r²SCAN+U predicts that NaMnAsO4 (space group Imma, No. 74) has a calculated smallest valence-to-conduction band separation at the same k-point of 2.27 eV.
hybrid DFT (HSE06) gives CsN3 (space group C2/m, No. 12) a calculated smallest valence-to-conduction band separation at the same k-point of 5.73 eV.
hybrid DFT (HSE06) gives Tl3Hf2Br9 (space group P63/m) a calculated smallest valence-to-conduction band separation at the same k-point of 1.38 eV and a calculated SOC-corrected band gap of 1.23 eV.
DFT-PBE predicts that MnH2BO3(OH) (space group P21, No. 4) has a calculated smallest valence-to-conduction band separation at the same k-point of 2.69 eV.
DFT (r2SCAN) gives Ba2CoSbO6 (space group P4/mmm) a calculated smallest valence-to-conduction band separation at the same k-point of 1.00 eV.
hybrid DFT (HSE06) predicts that RbCaBr3 (space group Pnma, No. 62) has a calculated smallest valence-to-conduction band separation at the same k-point of 5.96 eV.
hybrid DFT (HSE06) predicts that Sr2MgP2 (space group Pnma, No. 62) has a calculated smallest valence-to-conduction band separation at the same k-point of 1.91 eV.
HSEsol gives CsTlSn2Se6 (space group P1, No. 1) a calculated smallest valence-to-conduction band separation at the same k-point of 1.97 eV, a ρ of 5.42 g cm⁻³ and an energy above the lowest-energy combination of other phases of -3 meV per atom.
DFT (r2SCAN) gives IrBC4N4 (space group C2/m, No. 12) (treated as non-magnetic) a calculated smallest valence-to-conduction band separation at the same k-point of 1.64 eV.
hybrid DFT (HSE06) predicts that Li6TeO6 (space group R-3) has a calculated smallest valence-to-conduction band separation at the same k-point of 5.24 eV.
DFT (r2SCAN) gives La3WO6(BO3) (space group P63, No. 173) a calculated smallest valence-to-conduction band separation at the same k-point of 3.80 eV.
hybrid DFT (HSE06) predicts that AgHg2AuO4 (space group P-1) has a calculated smallest valence-to-conduction band separation at the same k-point of 1.66 eV.
hybrid DFT (HSE06) gives Ta3O4 (space group P-31m) a calculated smallest valence-to-conduction band separation at the same k-point of 1.78 eV.
hybrid DFT (HSE06) predicts that Sr2ScTaO6 (space group Fm-3m, No. 225) has a calculated smallest valence-to-conduction band separation at the same k-point of 4.78 eV.
hybrid DFT (HSE06) predicts that Na2CuAs (space group Cmcm, No. 63) has a calculated smallest valence-to-conduction band separation at the same k-point of 1.37 eV, a ρ of 3.62 g cm⁻³ and an energy above the lowest-energy combination of other phases of -36 meV per atom.
r²SCAN+D4 gives LiCl·H2O (space group Pmma, No. 51) a calculated smallest valence-to-conduction band separation at the same k-point of 6.19 eV.
hybrid DFT (HSE06) gives cubic Ag2O (space group Pn-3m) a calculated smallest valence-to-conduction band separation at the same k-point of 1.17 eV. Measurements on it find a band gap of 1.2 eV.
DFT (r2SCAN) predicts that Li2TiO3 (space group P3112) has a calculated smallest valence-to-conduction band separation at the same k-point of 3.18 eV.
r²SCAN+rVV10 gives MnFeO3(OH) (space group Pm) a calculated smallest valence-to-conduction band separation at the same k-point of 0.92 eV.
DFT-PBE gives orthorhombic inverse perovskite Sr3SiO a calculated smallest valence-to-conduction band separation at the same k-point of 0.44 eV. In experiments on it, the optical gap is 0.84 eV (from a Tauc plot for a direct gap, at room temperature, by diffuse reflectance, on a pressed powder).
hybrid DFT (HSE06) gives Li2ZrN2 (space group P-3m1, No. 164) a calculated smallest valence-to-conduction band separation at the same k-point of 3.53 eV.
hybrid DFT (HSE06) gives Be3(SO4)2Cl2 (space group I-42d, No. 122) a calculated smallest valence-to-conduction band separation at the same k-point of 7.46 eV, a ρ of 1.61 g cm⁻³ and an energy above the lowest-energy combination of other phases of 23 meV per atom.
hybrid DFT (HSE06) predicts that Cs2MgSnS4 (space group C2, No. 5) has a calculated smallest valence-to-conduction band separation at the same k-point of 3.72 eV.
hybrid DFT (HSE06) predicts that B8 BaO has a calculated smallest valence-to-conduction band separation at the same k-point of 3.84 eV, a ρ of 6.23 g cm⁻³ and an energy above the lowest-energy combination of other phases of 23 meV per atom. When BaO (NaCl type, Fm-3m) is measured, the smallest direct gap is 3.98 eV (single crystal, 2 K, direct gap at X point). When BaO (halite type, Fm-3m) is measured, the density is 6.02 g/cm³.